formula, space group, case, lab value, theory, result
tetragonal Be5Te3Se2, I-4m2, -, -, r2SCAN+rVV10, mass density 4.82 g/cm3; energy above the convex hull of competing phases 34 meV per atom; energy of cohesion 3.86 eV per atom
monoclinic BaSF, C2/m, -, -, r²SCAN, magnetic moment 0.00 Bohr magnetons per atom
tetragonal NdBiTe, P4/nmm, -, -, r²SCAN, mass density 8.37 g/cm3; energy above the convex hull of competing phases -60 meV per atom; density of states at the Fermi energy 0.14 per eV per atom
MgHgTe2, I-42d, "wavelength: 355, thickness: 2000, diameter: 80, bias: 5, gap: HSE06, bands: semilocal", -, AMSET (on r2SCAN's bands), electron mobility in the photodiode 239.0 cm²/Vs; μp in the photodiode 20.4 cm²/Vs
C-type Nd2O3, -, -, Nd2O3 (P-3m1): formation enthalpy -442 kcal/mol (298 K), r2SCANh, formation energy from the elements -3.65 eV per atom
orthorhombic Ti2VC3, Immm, -, -, r²SCAN, room-temperature resistivity 27.4 μΩ·cm
monoclinic K3CaHP2O8, C2/m, -, -, "a learned potential, harmonic, on a structure that the potential relaxed and DFT didn't", "lowest Γ-point optical phonon frequency from a machine-learned potential (negative if imaginary) -733 cm^-1; highest Γ-point phonon frequency without LO-TO splitting (machine-learning potential) 1569 cm^-1; lowest vibrational wavenumber among modes that double the unit cell (machine-learned force field, negative when imaginary) -681 cm^-1; wavenumber of the largest imaginary mode from a machine-learned force field (written as negative, 0 if absent) -733 cm^-1; phonon ω_max (MLIP) 1575 cm^-1"
Ba2FeO4, P21/c, -, -, r²SCAN, maximum local magnetic moment 2.79 μ_B; saturation magnetization 0.00 T; energetic preference for ferromagnetism over the lowest-lying alternative ordering -8 meV per magnetic atom
cinnabar (HgS), P3221, -, highest zone-centre phonon 342 cm⁻¹ (Raman and infrared spectroscopy), HSE06+D3, HSE06 maximum zone-center phonon frequency without the non-analytical term correction 350 cm^-1; HSE06 Raman efficiency of the most intense line above 50 cm⁻¹ 6276.0 10⁻⁹ per cm and steradian; strongest-peak-to-total Raman area ratio A_peak/A_total (HSE06) 69 %; HSE06 differential Raman cross section per unit volume summed over all non-LO lines above 50 cm⁻¹ 9113.6 10⁻⁹ per cm and steradian; HSE06 Raman shift of the most intense line 261 cm^-1
tetragonal Sc2NiGa8, P4/mmm, -, -, r²SCAN, mass density 6.56 g/cm3; energy above the convex hull of competing phases -4 meV per atom; energy of cohesion 3.71 eV per atom; density of states at the Fermi energy 0.29 per eV per atom
MgB, R-3m, -, -, anisotropic Eliashberg theory in r2SCAN, "anisotropic Migdal–Eliashberg critical temperature Tc (r²SCAN, SOC-corrected where applicable) 23.4 K"
antiperovskite Na3OI, -, -, -, r²SCAN, shear modulus G 24 GPa; Young's modulus (Y) 58 GPa
monoclinic CaAl4O7, C2/c, -, linear thermal expansion coefficient 5 10⁻⁶/K (273 to 1123 K), r²SCAN, "fully quasi-harmonic mean linear thermal expansivity at T = 300 K computed with r2SCAN 2.5 ppm/K; proportion of the positive part of the thermal expansion coefficient α at 300 K cancelled by phonons with Grüneisen parameter γ < 0, from the r2SCAN functional 32 %"
epsilon-Lu2S3, -, -, -, r2SCAN's bands fitted to HSE06's (with spin-orbit coupling), input bandgap (HSE06+SOC) 3.46 eV
rhombohedral In6WO12, R-3, -, -, r²SCAN, "phonon thermal conductivity κph in the direction where it is highest, from the Boltzmann equation with r2SCAN at 300 K 4.06 W m-1 K-1"
rhombohedral GdCuO2, R-3m, -, -, Boltzmann equation in r2SCAN+U, "relative contribution of phonon coherences to the lattice thermal conductivity at 300 K (BTE, r2SCAN+U) 1.00 %; average frequency-normalised phonon broadening at 300 K at the r2SCAN+U level 2.2 %"
monoclinic MgFe2Mo2O8Cl2, C2/m, -, -, r2SCAN+U, mean atomic volume 16.7 A^3/atom
double perovskite Y2NiMnO6, -, -, -, r2SCAN+U, mean atomic volume 10.8 A^3/atom
zinc-blende MgTe, -, -, band gap 3.5 eV (quoted in the Experimental column of Table 1), DD-RSH-CAM with spin-orbit coupling, calculated band gap 3.70 eV
BaP4Te2, Pnma, -, -, "derived from AMSET without the carriers' screening of phonons (r2SCAN's bands fitted to HSE06's, with spin-orbit coupling), and from the phonons' Boltzmann equation (r2SCAN+rVV10)", "dimensionless figure of merit at 600 K, optimised over electron concentration, with the phonon thermal conductivity scaled from 300 K 0.187"
TlTiSbO6, P312, -, -, r2SCAN+U+rVV10, formation energy from the elements -1.97 eV per atom
tetragonal Ta8Ru, I4/mmm, (211) surface plane, -, r2SCAN+rVV10, surface energy per unit area 3.29 J m⁻²
monoclinic CuAuTe2Se2, P21/m, -, -, r2SCAN+rVV10, mass density 7.56 g/cm3; energy above the convex hull of competing phases 50 meV per atom; energy of cohesion 3.12 eV per atom; density of states at the Fermi energy 0.07 per eV per atom
monoclinic K2Sr(SO4)2, C2, -, -, HISS, calculated HISS band gap 9.00 eV; calculated HISS minimum direct gap minus fundamental gap 0.00 eV
tetragonal Ta4NbC4, I4/m, -, -, r²SCAN, mean atomic volume 12.2 A^3/atom
orthorhombic MgSiAsP, I212121, -, -, r2SCAN+rVV10, formation energy from the elements -0.46 eV per atom
monoclinic Hf5N2, C2/c, (510) surface plane, -, r²SCAN, surface energy per unit area 2.07 J m⁻²
2H-CdI2, P-3m1, -, -, r2SCAN+rVV10, interband spacing to the next-higher band at the electron band edge 2.76 eV; minimum splitting between the top two valence bands near the VBM 0.00 eV; hole effective mass in the lightest direction 0.69 m0; maximum eigenvalue of the hole effective-mass tensor 2.44 m0; absolute VBM offset between spin channels 0.00 eV; splitting between the top two valence bands at the VBM 0.25 eV
tetragonal Cu3Ga3SnSe8, P-4, -, -, r²SCAN, mean atomic volume 23.4 A^3/atom
orthorhombic Y2AuTe, Cmcm, -, -, HSE06, calculated band gap 0.00 eV
orthorhombic RbBePO4, Pna21, -, -, r²SCAN, bulk modulus B0 65 GPa
tetragonal Li2MgCdP2, I-42d, -, -, r²SCAN, bulk modulus B0 58 GPa